Benchmark for B2 CaTl

### Lattice constant a
| source | value | notes |
|---|---|---|
| measured | 3.847 Å | CsCl type |
| measured | 3.852 Å | B2 |
| measured | 3.86 Å | cP2 |
| measured | 3.858 Å | CsCl type (B2) |
| GGA-PBE | 3.904 Å | calculated |
| r²SCAN | 3.858 Å | calculated |
| GGA-PBEsol | 3.818 Å | calculated |

### Volume
| source | value | notes |
|---|---|---|
| measured | 28.47 Å³/atom | diffraction |
| optB88-vdW | 28.82 Å³/atom | calculated |
| RPBE | 31.07 Å³/atom | calculated |
| r²SCAN+rVV10 | 28.09 Å³/atom | calculated |
| PET-OMAD-S (machine-learned potential) | 28 Å³/atom | calculated |
| PBE+D3(BJ) | 28.16 Å³/atom | calculated |
| GGA-PBE | 29.76 Å³/atom | calculated |
| PET-MAD-S 1.6 (machine-learned potential) | 28.57 Å³/atom | calculated |
| GGA-PBEsol | 27.82 Å³/atom | calculated |
| PET-OMat-S (machine-learned potential) | 29.78 Å³/atom | calculated |
| LDA | 26.47 Å³/atom | calculated |
| r²SCAN | 28.68 Å³/atom | calculated |
| MACE-MPA-0 (machine-learned potential) | 29.66 Å³/atom | calculated |
| SCAN | 27.82 Å³/atom | calculated |
| vdW-DF | 31.34 Å³/atom | calculated |

### Formation energy
| source | value | notes |
|---|---|---|
| measured | -163.2 kJ/mol, or -0.8457 eV/atom | formation enthalpy |
| measured | -39 kcal/mol, or -0.846 eV/atom | formation enthalpy, CsCl type, 298 K |
| LDA | -0.565 eV/atom | calculated |
| revPBE | -0.449 eV/atom | calculated |
| the RPA on formation and cohesion (on r²SCAN's orbitals) | -0.399 eV/atom | calculated |
| MACE-MPA-0 (machine-learned potential) | -0.451 eV/atom | calculated |
| the RPA on formation and cohesion (on PBEsol's orbitals) | -0.44 eV/atom | calculated |
| r²SCAN | -0.528 eV/atom | calculated |
| optB88-vdW | -0.5 eV/atom | calculated |
| GGA-PBE | -0.448 eV/atom | calculated |
| RPBE | -0.397 eV/atom | calculated |
| r²SCAN+rVV10 | -0.54 eV/atom | calculated |
| GGA-PBEsol | -0.505 eV/atom | calculated |